Computed values

Crystal & Space group & Case & Method & Remark & Magnetic moment per atom [μ_B/atom] & experiment \\
\hline
Gd$_3$ScO & Pm$\bar{3}$m, cubic & +2.4% equibiaxial strain in (001), other strain components zero & PBEsol+SOC & not the ground state & 4.32 & - \\
Fe3Al2Si & P4/mmm & - & HSE12 & - & 0.52 & - \\
Y3Co2Pd & P4/mmm & - & HISS & - & 0.17 & - \\
Y2TiNbGe2 & P-4m2 & on the lattice of Sc2TiNbGe2 & BEEF-vdW & - & 0.00 & - \\
L12-ordered CrPt$_3$ & - & - & rev-vdW-DF2 & - & 0.66 & saturation moment per atom 0.63 μB (spontaneous magnetization) \\
Fe$_2$C & I4/mcm, tetragonal & cell parameters taken from Fe$_2$B & DFT (PBEsol) & - & 1.20 & unstrained Fe2C (ε): saturation moment per atom 1.15 μB \\
TiSTe & P-6m2 & at 6 GPa & HSE06+D3(BJ) & - & 0.07 & - \\
RbVI$_3$ & P6$_3$/mmc, hexagonal & - & PBEsol+SOC & not the ground state & 0.60 & - \\